Crystal, Space group, Functional, Remark, Formation energy per atom [eV per atom], measured
vacancy-ordered double perovskite Rb2PtCl6, -, RPBE, -, -1.46, formation enthalpy -1245.6 kJ/mol (298 K)
ordered Sn0.25Si0.25Ge0.5, P3m1, optB88-vdW, doubtful: it includes the strain energy of another functional's geometry, 0.14, -
Cd8Te6SeS, F-43m, PET-OMAD-S (machine-learned potential), -, -0.42, -
ScCuTe2, P3m1, DFT-PBE, -, -0.76, -
In3NAsSb, Cm, DFT-PBEsol, -, 0.09, -
B2 RuAl, -, DFT-r2SCAN, doubtful: it includes the strain energy of another functional's geometry, -0.72, "formation enthalpy -124.1 kJ/mol, or -0.6431 eV/atom (powder, direct synthesis calorimetry)"
ordered Ta0.5Nb0.5As, Imm2, optB86b-vdW, doubtful: it includes the strain energy of another functional's geometry, -0.62, -
zinc-blende TlBi, -, DFT-PBEsol, -, 0.23, -